DFT results

compound; space group; case; method; volume per atom [Å³ per atom]; measured
NbW2CN2; No. 156; P = 2 GPa; PBEsol; 12.2; -
orthorhombic zirconium ruthenium phosphide; -; -0.5% [001] uniaxial strain; PET-MAD-S 1.6 (machine-learned potential); 15.3; -
PbZnTe2; I4/mcm; at 2 GPa; AM05; 26.8; -
spinel Y2CaS4; -; -; PBE; 27.2; -
In6AsSb5; No. 156; ε_biax = +2% in the (0001) plane; r2SCAN; 35.1; -
Y8O8STe3; No. 123; P = 8 GPa; PET-OMAD-S+D3(BJ) (machine-learned potential); 16.0; -
Ca3Mg; No. 225; -; LDA; 32.6; -
NaPF6; Fm-3m; -; rev-vdW-DF2; 15.1; volume 13.79 Å³/atom (diffraction)
GaAlP2; No. 160; ε_biax = -3% in the (0001) plane; PBE; 20.2; -
HfSiO4; Cmmm; at 3 GPa; LDA; 9.8; HfSiO4 (I41/amd) at ambient pressure: volume 10.73 Å³/atom (diffraction)
Pt3PdGeSi3; Pm; +3% biaxial strain in the (100) plane; PBEsol; 15.6; -
BC8 germanium; -; ε_biax = -2% in the (111) plane; GFN1-xTB (tight binding); 22.1; unstrained Ge (Fd-3m): volume 22.64 Å³/atom (298 K, diffraction)
AlPtCu2; No. 10; -; SCAN; 12.8; -
Li2BaMgP2O8; No. 164; -; PBEsol; 11.8; -
AuAg7InGa; No. 6; -; MACE-MPA-0 (machine-learned potential); 18.6; -
Hf2CN; Pmmn; -; PBE; 12.2; -